Calculated properties

Calculations on Co3CuAl2 (P4mm) with HSE06 (remark: doubtful: it relaxed to a cell whose proportions differ from the given one's by over 8%) yield a volume of 12.7 Å³ per atom.
With r2SCAN+rVV10, we obtain for Ca3Mn2O5 (Immm) a volume of 12.2 Å³ per atom.
Calculations on SrPtO3 (Cmcm) with GAM yield a volume of 13.1 Å³ per atom.
With r2SCAN, we obtain for MgTaRh2 (Fm-3m) a volume of 15.2 Å³ per atom.
Calculations on TaTiZn4 (Pmmm) with HSE06 yield a volume of 15.3 Å³ per atom.
Calculations on B5PAs3Sb (R3m) with r2SCAN yield a volume of 14.1 Å³ per atom.
With HSE06, we obtain for Sr2RuZnO6 (C2/m) a volume of 12.2 Å³ per atom.
With optB88-vdW, we obtain for W2GaC (P6_3/mmc) a volume of 13.6 Å³ per atom.
With HSE06, we obtain for La2MnCoSi6 (Amm2) (-1.5% (001) biaxial strain) a volume of 16.5 Å³ per atom.
Calculations on HfAu2 (P6/mmm) with r2SCAN+SOC yield a volume of 18.1 Å³ per atom.
Calculations on NaGaSe2O8 (C2/m) with MACE-MPA-0 (machine-learned potential) yield a volume of 14.5 Å³ per atom.
Calculations on Cu3Al5 (Fmm2) with PBEsol yield a volume of 14.0 Å³ per atom.
With PBEsol, we obtain for Ba2ZnH6 (P-3m1) (-1.2% biaxial strain in the (0001) plane) a volume of 12.5 Å³ per atom.
With HSE06, we obtain for TlPSSe2 (Immm) a volume of 29.3 Å³ per atom.
Calculations on BaSr5Mg2Ag4 (I4/mmm) with r2SCAN yield a volume of 32.7 Å³ per atom.
With r2SCAN, we obtain for Mg2CuPt3Zn6 (Imm2) a volume of 15.8 Å³ per atom.
With PBEsol, we obtain for GaScIn2N4 (Cm) (+1% (100) biaxial strain) a volume of 11.6 Å³ per atom.
With LDA, we obtain for ReGe (P2_13) a volume of 14.3 Å³ per atom.
With HSE12s, we obtain for Ti3Pd5 (P4/mmm) (-0.8% (110) biaxial strain) a volume of 15.1 Å³ per atom.
Measurements on Ba2BiSbO6 (C2/m) find a volume of 15.54 Å³/atom (diffraction). With MACE-MPA-0 (machine-learned potential), we obtain for Ba2BiSbO6 (C2/m) a volume of 16.3 Å³ per atom.
Calculations on BaPtInSn2 (Imm2) with r2SCAN yield a volume of 27.1 Å³ per atom.
With PET-OMat-S (machine-learned potential), we obtain for SiGe4C (P3m1) (under an applied pressure of 6 GPa) a volume of 18.0 Å³ per atom.
Calculations on ordered BaS0.5Se0.5 (P4/mmm) with r2SCAN yield a volume of 35.0 Å³ per atom.
With PBEsol, we obtain for Sr3SeTe2 (C2/m) a volume of 33.8 Å³ per atom.